Computed values

hexagonal Gd₂Tl(112̄0) slab (space group P6₃/mmc), film thickness 5.4 Å by HISS => density of states within about 0.2 eV of the Fermi level 0.547 states/eV per atom, spin polarisation near the Fermi level -2.04 %
ZnSnO3 (space group Pnc2), neutral O vacancy (site 4 of 4), 40-atom cell, from the pure elements by DFT-PBEsol => defect formation energy 3.06 eV
M-YTaO4 (space group C2/c), H substituting for O (3-fold site), 1 in 16 by OFR2 => net spin moment of the cell 1 μB
trigonal Ba₂CaRuFe₂O₉ (space group P3̄m1) by PBEsol+U (remark: doubtful: it includes the strain energy of another functional's geometry) => energy of mixing from Ba3RuFe2O9 and Ca3RuFe2O9 in the P-3m1 structure 9.554 meV/atom
Sr2Ca2Zn3 (space group R-3m), (10-11) surface, 8.9 Å film by DFT (LDA) => density of states within about 0.2 eV of the Fermi level 0.768 states/eV per atom
monoclinic CdIn₂S₂Se₂ (space group C2), lead substitutional on indium (Pb(In)) (site 1 of 2), substitution level 1/10 by DFT-r2SCAN => computed gap between filled and empty levels 0.238 eV
tetragonal Ti₂Co(100) slab (space group I4/mcm), film thickness 11.6 Å by DFT-r2SCAN => mean distance to the nearest neighbour 2.423 Å, distance between the film's outermost nuclei 10.45 Å, shortest distance between two atoms 2.334 Å
trigonal KMgSbCl₆ (space group P312) by DFT-HSE06 => mean electron mass 1.26 m_e
hexagonal CsH (space group P6̄m2), neutral hydrogen vacancy (V(H)), 36-atom supercell by DFT-HSE06 => computed widest gap near the Fermi level 2.304 eV, computed gap between filled and empty levels 0.888 eV, net spin moment of the cell 1 μB, largest spin moment on one atom 0.016 μB; vs experiment: CsH (Fm-3m): band gap 4.4 eV (at zero pressure)
cubic K₃TeH (space group Pm3̄m) by DFT-r2SCAN => lattice constant a 5.338 Å; vs experiment: a = 5.359 Å (powder X-ray diffraction)
orthorhombic SrSeO₃ (space group Pnma), sulfur substitutional on selenium (S(Se)), substitution level 1/8 by DFT-PBEsol => substitution energy -1.50 eV
trigonal HfSnS₃Te (space group P3m1) by r2SCAN+D3(BJ) => lattice constant a 3.737 Å, lattice constant c 12.42 Å
cubic La₆Sn₂NO (space group Fm3̄m), fluorine substitutional on oxygen (F(O)), substitution level 1/4 by DFT (LDA) => density of states within about 0.4 eV of the Fermi level 0.749 states/eV per atom
orthorhombic Cd₂HgTe₃(110) slab (space group Cmc2₁), film thickness 13.8 Å by DFT-HSE06 => electron affinity 3.95 eV
orthorhombic Mg₂InBi(100) slab (space group Pmmn), film thickness 8.0 Å by DFT-HSE06 => computed band gap 0.00 eV
Co6Cu (space group C2/m), (001) surface, 22.0 Å film by DFT-PBEsol => density of states within about 0.2 eV of the Fermi level 1.029 states/eV per atom, spin polarisation near the Fermi level -69.67 %, largest spin moment on one atom 1.842 μB
monoclinic CsCr₅S₈ (space group C2/m), chlorine substitutional on sulfur (Cl(S)) (site 1 of 4), 6.25% Cl-doped by DFT-HSE06 (remark: not the ground state) => computed widest gap near the Fermi level 1.140 eV, computed gap between filled and empty levels 0.134 eV, net spin moment of the cell 31 μB, largest spin moment on one atom 3.226 μB
orthorhombic MgCu₂O₄ (space group Imma), neutral interstitial lithium (Liᵢ), 28-atom supercell, referenced to the pure elements by DFT-r2SCAN => defect formation energy -4.02 eV
hexagonal HfZrNbN₃ (space group P6̄m2), neutral nitrogen vacancy (V(N)) (next to 3 Nb and 3 Zr), 48-atom supercell by r2SCAN+SOC => density of states within about 0.4 eV of the Fermi level 0.285 states/eV per atom
rhombohedral Pd₃AuSb₈(0001) slab (space group R3̄), film thickness 11.3 Å by r2SCAN+SOC => density of states within about 0.2 eV of the Fermi level 0.441 states/eV per atom
powellite (CaMoO₄) by evGW0@r2SCAN => computed widest gap near the Fermi level 6.088 eV, computed gap between filled and empty levels 6.088 eV; vs experiment: band gap 3.87 eV (powder, optical band gap)
Rb2K2Mg4BiSb3 (space group I4mm) by DFT-r2SCAN => mean electron mass 0.15 m_e
rhombohedral Mg₄RhAu₂Ag (space group R3̄m), neutral gold vacancy (V(Au)), 32-atom supercell, referenced to the pure elements by TPSS (remark: doubtful: it includes the strain energy of another functional's geometry) => defect formation energy 1.70 eV
CsRbSnI6 (space group F-43m), Ga substituting for Sn, 1 in 4 by DFT-r2SCAN => substitution energy 0.86 eV